{"formula": "CaRh2B2", "sg": "Fddd, no. 70", "xc": "DFT (r2SCAN)", "magnetic moment per atom [Bohr magnetons per atom]": 0.00}
{"formula": "cesium silver bismuth chloride double perovskite", "xc": "DD-RSH-CAM with spin-orbit coupling", "theoretical energy gap [eV]": 3.49, "observed": "band gap = 2.77 eV (cubic double perovskite, powder, optical absorption)"}
{"formula": "YbC2", "sg": "I4/mmm", "xc": "r2SCAN+rVV10", "ΔHf [eV/atom]": -0.31, "observed": "formation enthalpy = -75.3 kJ/mol (298 K)"}
{"formula": "(110)-oriented YZrTe surface", "sg": "P4/nmm, no. 129", "xc": "DFT (PBE)", "specific surface energy [J/m^2]": 1.11}